Computed values

Formula	Symmetry	Case	Theory	Remark	Result	lab value
WGeSi	I4mm	As substitutional on Ge, 1 in 9	DFT (PBE)	-	density of states within about 0.4 eV of the Fermi level 0.205 states/eV per atom	-
Sn2Ge2SSe3	Pm	-	PW91	-	hole mass (harmonic mean over directions) 0.420 m_e	-
CdI2-type MgBr₂	P-3m1	Te substitutional on Br, under -0.5% of biaxial strain in the (0001) plane, 1 in 18	BLYP+D3(BJ)	doubtful: it includes the strain energy of another functional's geometry	substitution energy 3.60 eV	-
Sc2In	P63/mmc	(10-10) surface, 4.3 Å film	DFT (PBEsol)	-	work function 3.59 eV	-
Mg₂ZnCl₆	C2/m	two-dimensional crystal, 1 layer	HSE06@PBE	-	computed smallest direct gap 6.384 eV	-
MgGeN₂	R-3m	neutral N vacancy defect, 28-atom cell	DFT (PBEsol)	-	mean outward shift of the defect site's first shell of neighbours 0.022 Å; largest shift of a host atom 0.053 Å	-
Mg3P2	Ia-3	Ge substituting for P (site 1 of 2), 1 in 16	DFT (LDA)	-	net spin moment of the cell 0.998 μB; largest spin moment on one atom 0.207 μB	-
alpha-ZrSi	-	-	rVV10	doubtful: it includes the strain energy of another functional's geometry	formation energy -0.82 eV per atom	formation enthalpy = -37 kcal/mol (FeB type, 298 K)
alpha-CdSO₄	-	(100) face, 6.5 Å film	DFT (PBEsol)	-	electron affinity 4.61 eV	-
WSeS	C2/m	two-dimensional crystal, 3 layers	HSE06@PBE	-	computed band gap 1.54 eV	WSeS (P3m1): optical gap = 1.84 eV (film, 1 layer, photoluminescence band centre)
ordered Sn₀.₅Ge₀.₅Se₀.₅Te₀.₅	Cm	(010) face, 10.4 Å film	hybrid DFT (HSE06)	-	electron affinity 3.93 eV	-
Ge₂SbAsTe₅	P3m1	neutral Te vacancy defect (next to 3 Sb), 36-atom cell, from the pure elements	optB88-vdW	doubtful: it includes the strain energy of another functional's geometry	formation energy 1.19 eV	-
Zr₂Rh₄AlPb	R-3m	Nb substitutional on Zr, 1 in 8	DFT (PBEsol)	-	lattice constant a 4.466 Å; lattice constant c 22.82 Å; mean distance from the doped site to its 7 nearest neighbours 2.647 Å; change in volume per atom -0.367 %	-
ordered In₀.₂₅Al₀.₅Ga₀.₂₅As₀.₂₅P₀.₂₅Sb₀.₅	Cm	-	DFT (PBEsol)	-	formation energy -0.20 eV per atom	-
ordered Ga₀.₅Al₀.₅P	R3m	(11-20) face, 5.8 Å film	DFT (PBE)	-	ionization potential 5.66 eV	-
Ba₂AlSbO₆	P4/mmm	neutral O vacancy defect (next to 2 Sb), 30-atom cell, from the pure elements	SevenNet-0+D3(BJ) (machine-learned potential)	-	formation energy 3.89 eV	-
Ni2Cu5	R-3m	(11-20) surface, 5.1 Å film	DFT (PBE)	-	density of states within about 0.2 eV of the Fermi level 0.850 states/eV per atom; spin polarisation near the Fermi level -46.71 %; largest spin moment on one atom 0.505 μB	-
willemite-II Si3N4	I-43d	V substituting for Si, 1 in 12	DFT (PBEsol)	-	computed widest gap near the Fermi level 1.430 eV; computed gap between filled and empty levels 0.158 eV	undoped Si3N4 (amorphous): band gap = 5.0 eV (approximate value)
CdAs2O6	P-31m	(11-20) surface, 9.8 Å film	AM05	doubtful: it includes the strain energy of another functional's geometry	surface energy 1.06 J/m²	-
Hg₂ZnSTe₂	Imm2	(010) face, 4.4 Å film	DFT (PBEsol)	-	surface energy 0.18 J/m²	-
Ta₂GaC	-	(10-10) slab, about 8 Å thick (on the ordered crystal's own axes), with Li for the outermost Ga	DFT (PBEsol)	-	density of states within about 0.2 eV of the Fermi level 0.542 states/eV per atom	-
TiNbN₂	I4₁/amd	(001) face, 8.6 Å film	PET-OMat-S (machine-learned potential)	-	surface energy 0.90 J/m²	-
rock-salt ScN	-	(110) face, 6.4 Å film	DFT (PBEsol)	-	electron affinity 2.64 eV	-
6H-ZnS	P6₃mc	-	DFT (PBE)	-	volume 20.2 Å³ per atom	ZnS (8-layer polytype, P63mc): volume = 19.71 Å³/atom (diffraction)